DFT results

RbAcPdO3 [C2/m, No. 12] was studied in r2SCAN+SOC, where its r2SCAN gap with the coupling equals 0.52 eV.
scandium(III) sulfide [Fddd, No. 70] was studied in r2SCAN+SOC, where its r2SCAN gap with the coupling equals 1.35 eV. Experiment gives it a band gap of 2.8 eV.
Within r2SCAN+SOC, HgBeTe2 [I-42d] is found to have a r2SCAN gap with the coupling of 1.20 eV.
aluminum thiophosphate [P-1, No. 2] was studied in r2SCAN+SOC, where its r2SCAN gap with the coupling equals 2.76 eV.
Rb7O2BrCl2 [Imm2, No. 44] was studied in r2SCAN+SOC, where its r2SCAN gap with the coupling equals 1.24 eV.
Within r2SCAN+SOC, TlSbO3 [P6_322, No. 182] is found to have a r2SCAN gap with the coupling of 2.68 eV.
Within r2SCAN+SOC, Na2GeSe3 [P2_1/c, No. 14] is found to have a r2SCAN gap with the coupling of 2.15 eV. In experiments on it, the band gap is 2.6 eV (absorption edge in optical transmission).
Within r2SCAN+SOC, Ag2BeSnSe4 [I-42m] is found to have a r2SCAN gap with the coupling of 0.12 eV.
Rb2KScBr6 [P21/c] was studied in r2SCAN+SOC, where its r2SCAN gap with the coupling equals 3.74 eV.
Within r2SCAN+SOC, C10H10O2S2 [C2/c, No. 15] is found to have a r2SCAN gap with the coupling of 3.72 eV.
C17H15ClO3S [P-1, No. 2] was studied in r2SCAN+SOC, where its r2SCAN gap with the coupling equals 3.50 eV.
Within r2SCAN+SOC, CaGaSb [Pnma, No. 62] is found to have a r2SCAN gap with the coupling of 0.33 eV.
C11H19N3O3 [P1, No. 1] was studied in r2SCAN+SOC, where its r2SCAN gap with the coupling equals 5.03 eV.
Within r2SCAN+SOC, Pb3CdSe4 [R-3m, No. 166] is found to have a r2SCAN gap with the coupling of 0.35 eV.
C8H12BGaIN4S2 [C2/m] was studied in r2SCAN+SOC, where its r2SCAN gap with the coupling equals 2.74 eV.
Mg3H5F [P2/m, No. 10] was studied in r2SCAN+SOC, where its r2SCAN gap with the coupling equals 4.65 eV.
Na2ZrTeSe2 [C2/m, No. 12] was studied in r2SCAN+SOC, where its r2SCAN gap with the coupling equals 1.11 eV.
CuP4S3Br [Cmce] was studied in r2SCAN+SOC, where its r2SCAN gap with the coupling equals 1.77 eV.
K2Ca2BiP [P4mm, No. 99] was studied in r2SCAN+SOC, where its r2SCAN gap with the coupling equals 1.22 eV.
barium zincate [Pnma, No. 62] was studied in r2SCAN+SOC, where its r2SCAN gap with the coupling equals 2.89 eV.
post-perovskite CaPtO3 was studied in r2SCAN+SOC, where its r2SCAN gap with the coupling equals 1.71 eV.
Within r2SCAN+SOC, BiCuPdSe3 [P2_12_12_1, No. 19] is found to have a r2SCAN gap with the coupling of 0.39 eV.
KBaHI2 [P4/nmm, No. 129] was studied in r2SCAN+SOC, where its r2SCAN gap with the coupling equals 3.47 eV.
Within r2SCAN+SOC, Li2Nb4O11 [C2/m, No. 12] is found to have a r2SCAN gap with the coupling of 3.15 eV.